DFT results

* alpha-CuGaO₂, biaxial ε∥ = +0.5%, (10-10) plane: HSE06 (remark: without LO-TO splitting) highest zone-center phonon frequency 720 cm-1; vs experimental value: unstrained CuGaO2 (rhombohedral delafossite, R-3m): highest zone-centre phonon 729 cm⁻¹ (Raman spectroscopy)
* GaAl3As4 (P2/m): r²SCAN density of states within about 0.4 eV of the Fermi level 0.264 states/eV per atom
* Cd3Zn2Sn (P4/mmm): vdW-DF-cx (remark: doubtful) density of states within about 0.2 eV of the Fermi level 0.373 states/eV per atom
* Zn₂GeO₄ (Cmmm, No. 65): PBE0 theoretical band gap 3.68 eV; vs experimental value: Zn2GeO4 (R-3): band gap 4.4 eV (powder, diffuse reflectance)
* ScZn₂Ge (P4/mmm, No. 123): PBEsol elastic Debye temperature 402.4 K
* Ti₂NiAu (P4mm, No. 99), biaxial ε∥ = -2.4%, (100) plane: LDA density of states within about 0.2 eV of the Fermi level 0.746 states/eV per atom, mean Fermi velocity 2.978 10⁵ m/s, energy relative to the unstrained cell 10.09 meV/atom, mean in-plane stress, positive in tension -4.508 GPa
* In₅P₂Bi₃ (I-4m2, No. 119): MACE-MPA-0 (machine-learned potential) bulk modulus 41 GPa
* Ca₂Au₂PBi (P3m1, No. 156), at a pressure of 4 GPa: PBEsol (remark: doubtful) lattice constant c 7.300 Å